Q: What does GGA-PBEsol give for SnTi₃C in No. 221?
A: The E_form is -0.67 eV/atom.

Task: estimate the r²SCAN+SOC result for Sn₂Ni₂ScLa in No. 164 (external pressure of 3 GPa).
Answer: electronic density of states near the Fermi level (within about 0.2 eV) 0.410 states/eV per atom

Q: What does GGA-PBEsol give for LaCoIn5 in P4/mmm?
A: The lattice constant a is 4.589 Å, the c-axis length is 7.556 Å, the density is 8.055 g/cc and the nearest-neighbor distance averaged over all atoms is 2.855 Å.
In the lab, it shows a = 4.64 Å (single crystal, single-crystal X-ray diffraction).

Q: What does r²SCAN give for GdLuO₄ in No. 8?
A: The orientationally averaged effective hole mass (harmonic average) is 2.208 m₀ and the largest atomic spin magnetic moment is 6.750 μ_B.

Task: estimate the HSE result for ordered Sc₄ZrZn₀.₅Hg₀.₅ in No. 139 (+2% [110] uniaxial strain).
Answer: electronic density of states near the Fermi level (within about 0.4 eV) 0.946 states/eV per atom, E_strained − E_unstrained 2.281 meV atom⁻¹ and uniaxial stress (tension positive) 1.645 GPa

Task: estimate the PET-OMAD-S (machine-learned potential) result for Ti4Pt4GeSi3 in I-42m.
Answer: lowest zone-center optical phonon frequency (negative if imaginary) 103.5 cm⁻¹, direction-averaged lattice contribution to the thermal conductivity at 300 K 21.62 W m-1 K-1, in-plane (⊥ c) lattice thermal conductivity at 300 K 22.97 W m-1 K-1, c-axis lattice thermal conductivity at 300 K 18.91 W m-1 K-1 and average lattice thermal conductivity of the isotopically pure crystal at 300 K 22.16 W m-1 K-1

Task: estimate the r²SCAN result for AlAg₂Zn₂ in No. 139.
Answer: electronic density of states near the Fermi level (within about 0.2 eV) 0.272 states/eV per atom, Drude plasma energy ħω_p averaged over directions 8.655 eV, basal-plane Drude plasma energy ħω_p 9.076 eV, ωp ∥ c 7.745 eV, ρ0λ averaged over transport directions 8.905 10⁻¹⁶ Ω m² and ρλ figure of merit for basal-plane transport 8.091 10⁻¹⁶ Ω m²

Task: estimate the r²SCAN result for ordered Sn₀.₇₅Ge₀.₂₅O₂ in No. 148.
Answer: E_form -1.72 eV/atom

Q: What does GGA-PBEsol give for SnCuSr in No. 194?
A: The electronic density of states near the Fermi level (within about 0.2 eV) is 0.907 states/eV per atom, the isotropic shear modulus μ (Hill approximation) is 19.54 GPa, the Hill-averaged Young's modulus is 51.50 GPa, the elastic stiffness coefficient c11 is 90.26 GPa, the elastic stiffness coefficient c12 is 53.23 GPa and the elastic stiffness coefficient c13 is 35.12 GPa.

Task: estimate the r²SCAN result for Rh₃V in No. 221.
Answer: lattice constant a 3.774 Å, density 11.11 g/cc and nearest-neighbor distance averaged over all atoms 2.668 Å
In experiments on it, a = 3.784 Å (γ′, Cu3Au type).

Q: What does WC give for ordered BeZn₀.₅Cd₀.₅Te₂ in No. 7 (remark: doubtful: it includes the strain energy of another functional's geometry)?
A: The E_form is -0.36 eV/atom.

Task: estimate the r²SCAN result for Sr₂BaSi₆ in No. 148.
Answer: polycrystalline longitudinal sound velocity 5.488 km/s, vt (polycrystal) 3.252 km/s and Debye temperature from elastic constants 370.6 K

Task: estimate the HSE result for Ag₂Cs₃Cl₂Br₃ in No. 139 (-2% [110] uniaxial strain).
Answer: computed smallest valence-to-conduction band gap at the same k-point 3.945 eV

Task: estimate the BEEF-vdW result for ordered MoS₀.₇₅Se₀.₂₅Te in No. 156.
Answer: volume 22.8 A^3/atom

Task: estimate the rMS-RPBEl result for AlW in No. 123.
Answer: volume 15.3 A^3/atom

Task: estimate the SevenNet-l3i5+D3(BJ) (machine-learned potential) result for LaBiO2I2 in P4mm.
Answer: B0 29 GPa